DFT results

tetragonal YOF in P4/nmm / B3LYP / mean atomic volume 13.7 Å³ per atom [lab value: YOF (R-3m): volume 13.10 Å³/atom (diffraction)]
AgSnSb in F-43m / HSE06 / mean atomic volume 26.4 Å³ per atom
rhombohedral CdY2PbO6 in R3 / HSE06 / mean atomic volume 14.3 Å³ per atom
Ag2PbSnCl6 in R3 / LDA (remark: doubtful: it includes the strain energy of another functional's geometry) / E_form -0.90 eV atom⁻¹
hexagonal Y3CuSnS7 in P63, ε_biax = +2% in the (0001) plane / r²SCAN (remark: without LO-TO splitting) / top zone-centre optical mode 395 cm-1
orthorhombic VMo2TaS8 in Pmm2, +3% [010]/[100] shear strain / r2SCAN+D3(BJ) / min. optical phonon freq. at Γ (imag. as negative) 25.49 cm-1
tetragonal IrAlCu6 in P4/mmm / GGA-PBEsol / E_form -0.05 eV atom⁻¹
tetragonal MgCu2SiSe4 in I-42m / LDA / mean atomic volume 21.3 Å³ per atom [lab value: MgCu2SiSe4 (Pmn21): volume 21.98 Å³/atom (293 K, diffraction)]
tetragonal YZnIn5 in P4/mmm / PET-OMAD-S (machine-learned potential) / modulus of rigidity (Hill average) 12.14 GPa / Young's modulus (Voigt–Reuss–Hill average) 33.96 GPa / C11 64.73 GPa / C12 50.11 GPa / C13 51.46 GPa / C33 68.57 GPa
CeSnO4 in P4/mmm, -1.5% biaxial strain in the (001) plane / HSE06 / theoretical minimum vertical band gap 2.711 eV / E_strain 8.615 meV/atom / mean biaxial stress (tension positive) -7.821 GPa
orthorhombic MgLaY in Cmcm / r²SCAN / density of electronic states g(E) within roughly 0.2 eV on either side of the Fermi level 0.990 states/eV per atom / direction-averaged ω_p 2.781 eV / direction-averaged ρλ 20.21 10⁻¹⁶ Ω m²
monoclinic Na2In2TeSe3 in C2 / SCAN+rVV10 (remark: doubtful: it includes the strain energy of another functional's geometry) / E_form -0.86 eV atom⁻¹